Computed values

Formula, Space group, Case, Theory, Remark, Elastic constant C33 [GPa], Elastic constant C44 [GPa], Elastic constant C66 [GPa], measured
Nb2CAs MAX phase, -, -, PBE, -, 336, 164, 110, -
Ag, Fm-3m, -, r2SCAN+D4, -, 132, 48.5, 48.5, "C44 = 46 GPa (cubic, single crystal, 298 K)"
cubic CdTe, -, -, vdW-DF-cx, -, 50.1, 18.6, 18.6, "C44 = 19.6 GPa (zincblende, 77 K)"
zinc blende CdS, -, -, PBE0, -, 74.1, 27.5, 27.5, -
MnP-type NiSi, Pnma, -, vdW-DF-cx, -, 243, 114, 136, -
Co3Al2Si3O12, Ia-3d, -, revPBE+D3, D3 may have made this false, 292, 85.9, 85.9, -
rock salt SmTe, Fm-3m, 4f electrons treated as valence, PBE+U, -, 81.5, 15.2, 15.2, -
goslarite (ZnSO4·7H2O), -, -, PBEsol, -, 39.9, 13.1, 19.9, -
alpha-Zr, P63/mmc, -, B3LYP, -, 166, 47.1, 51.0, "C33 = 164.8 GPa (single crystal, ultrasonic), C44 = 32 GPa (hcp, single crystal, 298 K), C66 = 43.2 GPa (α, single crystal, 73 K)"
C15 CaAl2, -, -, rev-vdW-DF2, -, 116, 41.2, 41.2, -
α-Sr3(PO4)2, -, -, MS2, -, 198, 46.7, 46.5, -
PbF2, Fm-3m, -, vdW-DF3-opt2, -, 108, 21.4, 21.4, "C44 = 24.54 GPa (fluorite, single crystal)"
CeB6, Pm-3m, -, revPBE+D3, -, 504, 75.4, 75.4, C44 = 79 GPa (CsCl-type)
powellite (CaMoO4), -, -, vdW-DF-cx, -, 127, 34.7, 42.5, "C33 = 126.5 GPa (single crystal), C44 = 36.9 GPa (tetragonal 4/m, single crystal), C66 = 45 GPa (tetragonal 4/m, single crystal)"
cubic BaZrO3, Pm-3m, -, BEEF-vdW, -, 284, 85.9, 85.9, -
rutile ZnF2, P42/mnm, -, RPBE, -, 164, 28.3, 62.6, "C33 = 192.2 GPa, C44 = 39.5 GPa, C66 = 80.7 GPa"
Fe3Si, Fm-3m, -, r2SCAN+D3, -, 200, 141, 141, "C44 = 135 GPa (single crystal, 293 K, ultrasonic)"
zinc blende ZnSe, -, -, OFR2, -, 89.9, 39.9, 39.9, C44 = 41.2 GPa
A-La2O3, -, -, revPBE, -, 124, 51.2, 37.5, -
chalcopyrite CuGaSe2, -, -, vdW-DF2, -, 64.9, 31.7, 31.8, -
scheelite-type PbWO4, -, -, rVV10, -, 96.8, 26.4, 41.5, -
SrIn2As2, P63/mmc, -, revTPSS, -, 82.4, 27.4, 29.7, -
fluorite CdF2, Fm-3m, -, LDA, -, 205, 25.4, 25.4, C44 = 21.8 GPa
CeVO4, I41/amd, -, PBE0, -, 308, 40.0, 9.3, -
spessartine garnet Mn3Al2Si3O12, -, -, r²SCAN, -, 307, 91.5, 91.5, "C44 = 95.2 GPa (spessartite, garnet, single crystal, 298 K, 95 mol% spessartite)"
LiGaO2, Pna21, -, optB86b-vdW, -, 156, 48.3, 49.8, -
C15 TaV2, Fd-3m, -, vdW-DF3-opt2, -, 263, 30.3, 30.3, -
zinc blende GaP, -, -, revTPSS, -, 129, 65.5, 65.5, C44 = 70 GPa
rock salt ZrC, Fm-3m, -, SCAN, -, 475, 164, 164, C44 = 160 GPa (rock salt (B1))
L12 ZrRh3, Pm-3m, -, AM05, -, 356, 164, 164, -
hcp Ho, -, -, PBEsol, -, 91.3, 27.5, 27.8, "C33 = 79.6 GPa (single crystal), C44 = 25.9 GPa (single crystal)"
α-Mg3Bi2, P-3m1, -, vdW-DF-cx, -, 70.0, 15.8, 14.9, -